C7Si5 (Cm) | SevenNet-0 (machine-learned potential) | cell volume per atom 9.7 Å³ per atom
KLi2AuO2 (I4mm), +1.5% uniaxial strain along [110], other dimensions held | DFT (PBE) | ΔE vs. the undeformed cell 0.981 meV atom⁻¹ | uniaxial stress (+ tensile, − compressive) 1.379 GPa
HfTiS4 (P-3m1), +1.2% uniaxial strain along [0001] | r2SCAN+rVV10 | ΔE vs. the undeformed cell 0.188 meV atom⁻¹ | uniaxial stress (+ tensile, − compressive) 0.428 GPa
MoSTe, two-dimensional structure | DFT-LDA (remark: without LO-TO splitting) | ω_max(Γ) 420 cm-1
LiSbSe2 (Pmmn) | optB88-vdW (remark: doubtful: it includes the strain energy of another functional's geometry) | energy relative to the I41/amd ordering 3.170 meV atom⁻¹
ordered W0.75Mo0.25SeTe (Pm) | HSE06@PBE | computed band gap Eg 1.30 eV
Ge2Ti2Te5 (P-3m1) | rev-vdW-DF2 | density of electronic states g(E) within roughly 0.2 eV on either side of the Fermi level 0.736 states/eV per atom
NaLuO2 (I41/amd), +2.25% biaxial strain in the (001) plane, other dimensions held | PET-OMat-S (machine-learned potential) | ΔE vs. the undeformed cell 12.00 meV atom⁻¹ | average in-plane stress (tensile positive) 6.240 GPa
MoNbS4 (molybdenum niobium sulfide) (P-6m2), (0001) biaxial strain, ε = +2.4% | RPBE | density of electronic states g(E) within roughly 0.2 eV on either side of the Fermi level 0.461 states/eV per atom
Ba2TiSnO6 (barium titanium tin oxide) (Amm2) | DFT (PBEsol) | formation enthalpy -2.77 eV/atom
TiTa intermetallic (Cmmm), -0.8% uniaxial deformation along [100] | DFT (PBEsol) | lowest optical phonon frequency at Γ (imaginary shown as negative) 20.63 cm-1
GdTaO4 (gadolinium tantalum oxide) (P2/c), (001) biaxial strain, ε = +3% | DFT (PBEsol) | net spin moment 1.17 μB per atom [expt.: unstrained GdTaO4 (C2/c): saturation moment per atom 1.147 μB (powder, saturating magnetisation at 2 K and 9 T)]
Ga3PSb2 (Imm2), under biaxial strain of -3.6% in the (010) plane, other dimensions fixed | WC | ΔE vs. the undeformed cell 34.91 meV atom⁻¹ | average in-plane stress (tensile positive) -6.399 GPa
CsCl-type RuAl, (001) biaxial strain, ε = -2.4% | DFT (PBEsol) | theoretical density 8.267 g/cc | average nearest-neighbor distance 2.558 angstrom | shortest bond length from Al to its first coordination sphere 2.558 angstrom | maximum distance from Al to its first-shell neighbors 2.558 angstrom | εzz (z normal to the (001) plane) 2.421 % [expt.: unstrained RuAl (CsCl type (B2), Pm-3m): density 7.87 g/cm³ (theoretical density)]
rutile MgF2, -3% uniaxial deformation along [100] | WC | ΔE vs. the undeformed cell 1.185 meV atom⁻¹ | uniaxial stress (+ tensile, − compressive) -1.196 GPa
BaReO3 (P63mc) | vdW-DF-C09 | formation enthalpy -2.27 eV/atom